Within PET-MAD-S 1.6 (machine-learned potential), AlBaGa in P-6m2 is found to have an energy of formation of -0.4 eV/atom.
Within r2SCAN+D3(BJ), GaInSb2 in Cm (Cm order with 54% unlike pairs) (remark: doubtful: it includes the strain energy of another functional's geometry) is found to have an energy of formation of -0.2 eV/atom.
Within GW (G₀W₀@PBE), HfSnO4 in P-4m2 is found to have a computed smallest direct gap of 3.052 eV.
Within PBE, InTiO3 in Pm-3m is found to have a volume of 12 Å³/atom.
β-AlH4Li (+2% uniaxial strain along [001], other dimensions held) was studied in PET-OMAD-S+D3(BJ) (machine-learned potential), where its energy relative to the unstrained cell equals 0.529 meV/atom and its uniaxial stress, positive in tension equals 1.050 GPa.
Within PBEsol, MoO6W in P21 (+3% uniaxial strain along [010]) is found to have a lattice constant a of 3.874 Å, a lattice constant b of 7.817 Å, a lattice constant c of 7.399 Å, a density of 5.570 g/cm³ and a mean distance to the nearest neighbour of 1.788 Å.
Within MACE-MPA-0 (machine-learned potential), Ge2Ni in Cmce is found to have a volume of 15 Å³/atom.
AlGa2N4Y in Pm was studied in revTPSS, where its hole mass (harmonic mean over directions) equals 1.742 m_e.
BaSrTi2O6 in Imm2 (+2.4% uniaxial strain along [100], other dimensions held) was studied in PBEsol, where its energy relative to the unstrained cell equals 5.589 meV/atom and its uniaxial stress, positive in tension equals 6.022 GPa.
Within PBEsol, CuF in P63/mmc is found to have a volume of 13 Å³/atom.
MgSr2TeO6 in P4/mmm was studied in PBEsol, where its volume equals 13 Å³/atom.
Mo2SSeTe2 in Cm was studied in rVV10, where its hole mass (harmonic mean over directions) equals 1.460 m_e.
FeW in Cmmm (-3.6% biaxial strain in the (001) plane, other dimensions held) was studied in WC, where its net moment equals 0.0 μB/atom.
Within r2SCAN, a two-dimensional crystal of Sb2Se2Te (+2.25% biaxial strain in its plane) (remark: doubtful: the k-points may have missed a band edge, or a crossing of bands) is found to have a computed smallest direct gap of 1.068 eV.
alpha-AlLiO2 (-1.2% biaxial strain in the (0001) plane) was studied in PET-MAD-S 1.6 (machine-learned potential), where its volume equals 8 Å³/atom. In the lab, unstrained AlLiO2 (P41212) shows a volume of 10.52 Å³/atom (diffraction).
Within PBEsol, BaCaNb2O6 in Pmm2 is found to have a computed band gap of 0.0 eV.
InMn6Sn in P-6m2 was studied in LDA (remark: not the ground state), where its density of states within about 0.2 eV of the Fermi level equals 1.631 states/eV per atom, its spin polarisation near the Fermi level equals 46.07 % and its largest spin moment on one atom equals 1.411 μB.
Within CHGNet 0.3.0 (machine-learned potential), Ba2NiVO6 in P4/mmm is found to have a lowest optical phonon at the zone centre (negative if imaginary) of -264.6 cm⁻¹.
Cl6PbSn in Pmma was studied in r2SCAN (remark: doubtful), where its density of states within about 0.4 eV of the Fermi level equals 0.583 states/eV per atom.
MgY2NiAu in Cmmm was studied in optB86b-vdW, where its computed band gap equals 0.0 eV.
AlB2-type B2Nb in P6/mmm was studied in PBE, where its lattice constant a equals 3.109 Å, its lattice constant c equals 3.324 Å, its density equals 6.838 g/cm³, its mean distance to the nearest neighbour equals 2.012 Å, its shortest distance from Nb to its first shell of neighbours equals 2.446 Å and its longest distance from Nb to its first shell of neighbours equals 2.446 Å. When B2Nb (P6/mmm) is measured, a = 3.086, c = 3.318 Å (AlB2 type) and the density is 7000 kg/m³ (hexagonal).
Br3I3Zr2 in Pm was studied in LDA (remark: doubtful: it includes the strain energy of another functional's geometry), where its energy of formation equals -1.5 eV/atom.
CdMg2O4Zn in Pm (+2% biaxial strain in the (001) plane) was studied in PBEsol (remark: doubtful), where its mean electronic relative permittivity equals 4.239 and its long-wavelength refractive index (mean over directions) equals 2.059.
BrLi in Fm-3m (on the lattice of LiCl) was studied in PBEsol, where its mean electronic relative permittivity equals 3.989, its long-wavelength refractive index (mean over directions) equals 1.997 and its birefringence (extraordinary less ordinary index) equals 0.000. Experiment gives unstrained BrLi (cubic, Fm-3m) a refractive index of 1.784 (at 589 nm). Experiment gives unstrained BrLi (phase not stated) an electronic permittivity of 3.17 (4 K).
fluorite-type Al2Cu (-1% biaxial strain in the (001) plane) was studied in r2SCAN, where its volume equals 16 Å³/atom. Experimentally, unstrained Al2Cu (I4/mcm) has a volume of 14.96 Å³/atom (diffraction).
A sheet of GaTe (+3% uniaxial strain in its plane, at right angles to a shortest lattice vector) was studied in HSE06, where its computed band gap equals 2.1 eV.
Within PBEsol, Ba3S2Sn2Sr3 in P-4m2 is found to have an energy of formation of -1.0 eV/atom.
N2O3Rb2SSe2 in Pm (+1.6% biaxial strain in the (001) plane) was studied in MACE-MPA-0+D3(BJ) (machine-learned potential), where its energy relative to the unstrained cell equals 0.935 meV/atom and its mean in-plane stress, positive in tension equals 0.381 GPa.
AlGa2InO6 in Cm (+1% uniaxial strain along [001]) was studied in LDA, where its computed band gap equals 1.8 eV.
rocksalt CHf (-1% biaxial strain in the (110) plane) was studied in PET-MAD-S 1.6 (machine-learned potential), where its energy relative to the unstrained cell equals 4.007 meV/atom and its mean in-plane stress, positive in tension equals -5.178 GPa.
Within PBE, Co4GeSi3 in R3 is found to have a lattice constant a of 6.335 Å, a lattice constant c of 7.818 Å, a density of 7.197 g/cm³, a mean distance to the nearest neighbour of 2.338 Å, a shortest distance from Co to its first shell of neighbours of 2.326 Å and a longest distance from Co to its first shell of neighbours of 2.798 Å.
Within PBE, BaCsSb4 in Pm (+1% biaxial strain in the (100) plane) is found to have a lattice constant a of 5.440 Å, a lattice constant b of 4.359 Å, a lattice constant c of 10.70 Å, a density of 5.035 g/cm³, a mean distance to the nearest neighbour of 3.183 Å and a shortest distance from Ba to its first shell of neighbours of 3.509 Å.